DFT results

| formula | space group | case | theory | remark | result | lab value |
|---|---|---|---|---|---|---|
| FeNaRb2F5 | P4/mbm, No. 127 | - | PBE+U | - | largest spin moment on one atom 3.770 μB | - |
| OsMn3Sc11 | Fm-3m, No. 225 | - | DFT-PBE | - | largest spin moment on one atom 2.660 μB | - |
| ErLiSe2 | R-3m, No. 166 | - | hybrid DFT (HSE06) | - | largest spin moment on one atom 3.002 μB | - |
| rutile FeF2 | - | (001)-plane biaxial strain: +1% | rSCAN | - | largest spin moment on one atom 3.433 μB | unstrained FeF2 (P42/mnm): ordered moment 4.05 μB (for Fe, at a low temperature) |
| rhombohedral FeBiO3 | - | - | SCAN | not the ground state | largest spin moment on one atom 4.178 μB | ordered moment 3.9 μB (for Fe, give or take 0.2, including the spin that spreads onto neighbouring oxygen, at 5 K, by inelastic neutron scattering, on a single crystal) |
| MnCdS2 | P3m1, No. 156 | - | HSE03 | not the ground state | largest spin moment on one atom 4.486 μB | - |
| FeMnSr3O6 | R-3c, No. 167 | - | PBE+U | - | largest spin moment on one atom 3.760 μB | - |
| Ni4FeLi5O10 | R-3m, No. 166 | - | PBE+U | - | largest spin moment on one atom 4.270 μB | - |
| BaMnSO2 | P4/mmm | - | DFT (LDA) | - | largest spin moment on one atom 2.406 μB | - |
| Mn8TlO13 | R-3 | - | DFT (r2SCAN) | - | largest spin moment on one atom 3.880 μB | - |
| FeBiSc2O6 | Cm, No. 8 | (001)-plane biaxial strain: +2% | PBE+U | - | largest spin moment on one atom 3.761 μB | - |
| MnRbCs2O3 | P212121, No. 19 | - | DFT (r2SCAN) | - | largest spin moment on one atom 3.490 μB | - |
| NbNiO3 | P1, No. 1 | - | DFT (r2SCAN) | - | largest spin moment on one atom 1.520 μB | - |
| TaMnSr4O8 | Cmmm, No. 65 | - | PBE+U | - | largest spin moment on one atom 3.850 μB | - |
| ilmenite-type SnMnO3 | R-3, No. 148 | (0001)-plane biaxial strain: -1.5% | DFT-PBE | - | largest spin moment on one atom 4.425 μB; energy relative to the unstrained cell 5.398 meV/atom; mean in-plane stress, positive in tension -4.362 GPa | - |
| CrMoWN3 | R32, No. 155 | - | HSE03 | - | largest spin moment on one atom 2.595 μB | - |
| V2LiO2F3 | Cc, No. 9 | - | DFT (r2SCAN) | - | largest spin moment on one atom 1.970 μB | - |
| VLaB2 | Pnma, No. 62 | - | DFT-PBE | - | largest spin moment on one atom 0.000 μB | - |
| B2 CoSi | - | - | DFT-PBE | - | largest spin moment on one atom 0.635 μB | - |
| A-Gd2O3 | - | under uniaxial strain of -3% in the [1-100] direction | DFT-PBEsol | - | largest spin moment on one atom 6.755 μB; energy relative to the unstrained cell 4.252 meV/atom; uniaxial stress, positive in tension -3.380 GPa | - |
| VSSe | - | 2D sheet | DFT (r2SCAN) | - | largest spin moment on one atom 1.129 μB | - |
| Mn2ScLiO4 | Pmmm, No. 47 | - | hybrid DFT (HSE06) | - | largest spin moment on one atom 3.430 μB | - |
| rutile MnF2 | P42/mnm | +3.6% biaxial strain in the (001) plane | LDA+U | not the ground state | largest spin moment on one atom 4.682 μB; energy relative to the unstrained cell 12.04 meV/atom; mean in-plane stress, positive in tension 4.639 GPa | unstrained MnF2 (rutile, P42/mnm): ordered moment 5.04 μB (single crystal, for Mn, high-energy nonresonant magnetic x-ray diffraction) |
| Ti2MnP2O10 | Fdd2, No. 43 | - | DFT (r2SCAN) | - | largest spin moment on one atom 4.640 μB | - |
| Mn2PbSn2 | Cmce | - | DFT-PBE | - | largest spin moment on one atom 3.300 μB | - |
| LiNbO3-type FeTiO3 | - | (0001)-plane biaxial strain: +1% | DFT-PBE | - | largest spin moment on one atom 3.454 μB; energy relative to the unstrained cell 1.545 meV/atom; mean in-plane stress, positive in tension 2.743 GPa | unstrained FeTiO3 (R-3): ordered moment 4 μB (for Fe, approximate, neutron diffraction) |
| H12CuGeN2O6 | P-1 | on the lattice of H12CuSnN2O6 | PBEsol+D3 | - | largest spin moment on one atom 0.592 μB | - |
| VZrF6 | I4/mmm, No. 139 | - | r2SCAN+rVV10 | - | largest spin moment on one atom 2.202 μB | - |
| BiFe | Cmcm, No. 63 | - | DFT-PBE | not the ground state | largest spin moment on one atom 2.354 μB | - |
| Ni2P3O10 | P21/m, No. 11 | - | PBE+U | - | largest spin moment on one atom 1.850 μB | - |
| Hf3Zr6V4Co | P63/mmc | - | DFT-PBE | - | largest spin moment on one atom 0.000 μB | - |
| NiBr3 | R-3 | - | DFT-PBE | - | largest spin moment on one atom 0.715 μB | - |